DFT results

r²SCAN, against HSE06's band edges gives an iron dopant on a gallium site in monoclinic CaGa2O4 an EA − EV of 4.41 eV and a deepest defect level measured from the nearest band edge of 1.63 eV. G0W0 with the Bethe-Salpeter equation (from r²SCAN) predicts that monoclinic YSc3O6 (No. 11) has a computed Eg^opt (G0W0+BSE) of 4.51 eV, a lowest direct excitonic transition energy from G₀W₀ and the Bethe–Salpeter equation of 4.51 eV and a computed Eb of the optical-gap exciton of 0.40 eV. HSE06+D3 predicts that orthorhombic YBiSe3 (No. 62) has an E_f of -1.28 eV/atom. r2SCAN meta-GGA predicts that rhombohedral Ti5In2C3 (No. 166) has a shear modulus G of 116 GPa and an E of 276 GPa. HSE06 hybrid DFT predicts that Na2Pb3S4 (C2/m) has a computed E_gap of 2.06 eV. r²SCAN+rVV10 predicts that triclinic (NO2)8Pt(AsF6)7F6 (No. 2) (remark: the magnetic order is undecided) has a site magnetic moment (max.) of 0.39 μB, a μ_0M_s of 0.01 T and a lowest energy among non-FM spin configurations, referenced to FM of 0.0 meV per magnetic atom. the study of adsorption in HSE06 (starting from r²SCAN+rVV10's structures) gives the tetragonal Ga2SiSe (110) surface (No. 122) a hybrid-DFT (HSE06) adsorption energy for *O of -0.09 eV, a hybrid-DFT (HSE06) adsorption energy for *S of -0.38 eV and a ΔΔE_ads(O − S) from HSE06 hybrid DFT of 0.29 eV. HSE06 hybrid DFT predicts that triclinic La15ScSi24O72 (No. 1) has a computed Eg^SOC of 6.13 eV. r2SCAN meta-GGA predicts that orthorhombic TiPd3Al (No. 63) has an average volume per atom of 14.8 Å3/atom. r2SCAN meta-GGA gives the (10-11) surface of Ba3O (R-3) a surface energy per unit area of 0.12 J/m2. r²SCAN+U+rVV10 gives α-MnMoO4 (No. 12) an average volume per atom of 14.2 Å3/atom. In the lab, it shows a volume of 14.23 Å³/atom (diffraction). r²SCAN+U gives monoclinic Ca2Mn3O8 (No. 12) a ρ of 4.13 g/cm³ and an E_hull (compound itself excluded from the hull) of -53 meV per atom. r2SCAN meta-GGA gives triclinic Ca2La2MgTi3O12 (No. 1) an E_f of -3.49 eV/atom. DD-r²SCANH with spin-orbit coupling predicts that Tl4V2O7 (P-3m1) has a computed E_gap of 3.46 eV. r²SCAN+rVV10 gives monoclinic HfIn31Sn16S16 (No. 3) (remark: the magnetic order is undecided) a total magnetic moment per atom of 0.00 μB/atom. DFT (PBEsol) predicts that Sr5Bi3 (P63/mcm) has a shear modulus G of 21 GPa and an E of 51 GPa.